Computed values

In (space group I4/mmm) by DFT (LDA) → volume per atom 24.5 A^3/atom [expt.: volume = 26.14 Å³/atom (diffraction)]